DFT results

We ran PET-OMat-S (machine-learned potential) on Al2 Ni1 Ru1 (P4/mmm) and found that its bulk modulus B_0 is 170 GPa.
When Ge2 Hf1 O8 Sn1 (I-4) is calculated with SevenNet-l3i5 (machine-learned potential), the bulk modulus B_0 is 194 GPa.
When Au (Fm-3m) is calculated with WC, the bulk modulus B_0 is 175 GPa. When Au (Fm-3m) is measured, the bulk modulus is 173.2 GPa (fcc, 293 K).
We ran DFT-PBE on Mg4ZnS5 (C2/m) and found that its bulk modulus B_0 is 77 GPa.
We ran PET-OMAD-S+D3(BJ) (machine-learned potential) on Ge1 N2 Zn1 (R3m) and found that its bulk modulus B_0 is 167 GPa.
When alpha-Fe is calculated with DFT (LDA), the bulk modulus B_0 is 254 GPa. Measurements on it find a bulk modulus of 166.4 GPa (body-centered cubic, ultrasonic).
When Hf1 O4 V1 (Pmc21) is calculated with PET-OMat-S (machine-learned potential), the bulk modulus B_0 is 77 GPa.
We ran GFN1-xTB (tight binding) on Ge1 Si1 (R3) and found that its bulk modulus B_0 is 64 GPa.
When Ga1 N2 Sc1 (R-3m) is calculated with DFT-PBEsol, the bulk modulus B_0 is 218 GPa.
When GaAlNP (Pmm2) is calculated with MACE-MPA-0 (machine-learned potential), the bulk modulus B_0 is 101 GPa.
We ran SevenNet-0 (machine-learned potential) on Co3 Mo1 Rh3 W1 (P-4m2) and found that its bulk modulus B_0 is 224 GPa.
We ran PET-OMat-S (machine-learned potential) on O5 Ti1 W1 (Pmc21) and found that its bulk modulus B_0 is 20 GPa.